Simulation summary

Task: estimate the SevenNet-l3i5 (machine-learned potential) result for La2O3 (space group No. 115).
Answer: bulk modulus B0 99 GPa
In the lab, La2O3 (A-type hexagonal, P-3m1) shows a bulk modulus of 113 GPa.

Task: estimate the rev-vdW-DF2 result for W2SSeTe2 (space group No. 156) (biaxially strained by -3% in the (0001) plane).
Answer: mean atomic volume 21.2 A^3/atom

Q: What does SevenNet-l3i5 (machine-learned potential) give for Ag3Bi2SbTe6 (space group No. 164) (remark: without LO-TO splitting)?
A: The highest Γ-point phonon frequency is 132 1/cm.

Task: estimate the PET-OMat-S (machine-learned potential) result for Fe4PtNi2 (space group No. 166) (remark: without LO-TO splitting).
Answer: highest Γ-point phonon frequency 286 1/cm

Task: estimate the HSEsol result for Hf3S4Se2 (space group No. 164) (strained +1.5% in shear between [0001] and [1-100]).
Answer: theoretical min. direct gap 1.678 eV

Q: What does AM05 give for η2-AlCu (space group C2/m) (+1.2% biaxial strain in the (100) plane)?
A: The electronic density of states near the Fermi level (within about 0.2 eV) is 0.215 states/eV per atom.

Q: What does r²SCAN give for Mn5FeSn2 (space group No. 38)?
A: The total magnetic moment per atom is 1.78 μB/atom.

Q: What does GGA-PBE give for MgLi2SiS4 (space group No. 31)?
A: The bulk modulus B0 is 41 GPa.

Task: estimate the PBEsol+D3 result for Ga3AlPAs3 (space group No. 8) (+2.4% biaxial strain parallel to (010), zero out-of-plane strain).
Answer: effective mass of electrons 0.05 m₀

Task: estimate the GGA-PBE result for NiAsTe (space group No. 71).
Answer: electronic density of states near the Fermi level (within about 0.2 eV) 0.596 states/eV per atom

Q: What does PET-OMat-S (machine-learned potential) give for orthorhombic ZnSnN2 (space group No. 33)?
A: The formation energy per atom is -0.02 eV atom⁻¹.

Task: estimate the PET-OMat-S (machine-learned potential) result for Zr2Nb2MoC5 (space group R-3m).
Answer: formation energy per atom -0.56 eV atom⁻¹

Q: What does Stillinger-Weber (force field) give for ZnCd2Hg3S3Te3 (space group No. 8) (biaxially strained by -0.5% in the (001) plane)?
A: The E_strain is 0.478 meV/atom and the average in-plane stress (tensile positive) is -0.556 GPa.

Q: What does DFT-LDA give for PbSnCl4 (space group No. 12)?
A: The effective mass of electrons is 0.77 m₀.

Q: What does DFT-LDA give for RhCuAl (space group No. 156) (remark: doubtful: it includes the strain energy of another functional's geometry)?
A: The formation energy per atom is -0.24 eV atom⁻¹.

Task: estimate the GGA-PBE result for Zn4OsN4 (space group P-43m) (remark: doubtful: it includes the strain energy of another functional's geometry).
Answer: formation energy per atom 0.55 eV atom⁻¹

Q: What does r²SCAN give for ReRu2Si (space group Fm-3m)?
A: The electronic density of states near the Fermi level (within about 0.2 eV) is 0.821 states/eV per atom, the average Fermi velocity is 2.543 10⁵ m/s, the spin polarisation near the Fermi level is 87.90 % and the largest on-site spin moment is 1.446 μ_B.

Task: estimate the PET-OMat-S (machine-learned potential) result for InGaPSb (space group No. 160).
Answer: mean atomic volume 28.1 A^3/atom

Task: estimate the PBE+D3(BJ) result for Sr2CuO2Br2 (space group No. 139) (biaxially strained by -1.2% in the (100) plane).
Answer: lattice constant c 16.83 Å, density ρ 5.333 g/cm3, ⟨dNN⟩ 2.465 Å, shortest center-to-vertex distance in the Sr coordination polyhedron 2.593 Å, first-shell Sr bond distance (max.) 2.623 Å and lattice strain perpendicular to the (100) planes 0.815 %
In the lab, unstrained Sr2CuO2Br2 (I4/mmm) shows a = 3.991, c = 17.136 Å (diffraction).

Task: estimate the MACE-MPA-0+D3(BJ) (machine-learned potential) result for cubic AlLaO3 (space group No. 221) (uniaxial strain ε = +1% along [110]).
Answer: E_strain 1.120 meV/atom and applied uniaxial stress (σ > 0 for tension) 3.280 GPa

Q: What does GGA-PBEsol give for Na2Li2SSe (space group R3m)?
A: The lowest optical phonon frequency at Γ (imaginary shown as negative) is 82.94 1/cm.

Q: What does GGA-PBEsol give for Na3VO4 (space group No. 121) (biaxially strained by +0.8% in the (001) plane)?
A: The static k value is 5.4.

Task: estimate the GGA-PBE result for KBiTi2O6 (space group No. 25) (with the lattice vectors of KBiHf2O6).
Answer: effective mass of electrons 1.96 m₀

Q: What does PBE+D3(BJ) give for SnO (space group No. 31)?
A: The total energy with respect to the Cmc21 structure is -37.30 meV/atom.

Task: estimate the revPBE result for BaPbHf2O6 (space group P4/mmm) (at 5 GPa).
Answer: mean atomic volume 14.5 A^3/atom

Task: estimate the GGA-PBEsol result for Si2GeO6 (space group No. 21) (biaxially strained by +3% in the (100) plane).
Answer: length of lattice vector a 5.019 Å, lattice parameter b 9.356 Å, lattice constant c 5.866 Å, density ρ 2.711 g/cm3, ⟨dNN⟩ 1.649 Å and lattice strain perpendicular to the (100) planes -2.970 %

Task: estimate the r²SCAN result for BaSnZr2O6 (space group No. 121).
Answer: density ρ 6.184 g/cm3, ⟨dNN⟩ 2.220 Å, length of lattice vector a 5.843 Å, lattice constant c 8.407 Å and average nearest-neighbor distance at the 8-coordinate Sn site 2.762 Å

Task: estimate the GGA-PBE result for Sn2CGe (space group Pmm2).
Answer: mean atomic volume 22.7 A^3/atom

Task: estimate the GGA-PBEsol result for zinc-blende ZnS (strained +3.6% in shear between [001] and [110]).
Answer: ⟨dNN⟩ 2.310 Å, shortest center-to-vertex distance in the Zn coordination polyhedron 2.310 Å and first-shell Zn bond distance (max.) 2.330 Å

Task: estimate the GW (G0W0 from PBE) result for GeSiP2 (space group No. 156).
Answer: theoretical min. direct gap 1.819 eV

Q: What does GGA-PBEsol give for CrNbS4 (space group No. 65) (biaxially strained by -2.25% in the (001) plane)?
A: The mean atomic volume is 17.8 A^3/atom.

Task: estimate the GW (G0W0 from LDA) result for HfSiO4 (space group No. 216) (biaxially strained by +1% in the (001) plane).
Answer: theoretical min. direct gap 7.264 eV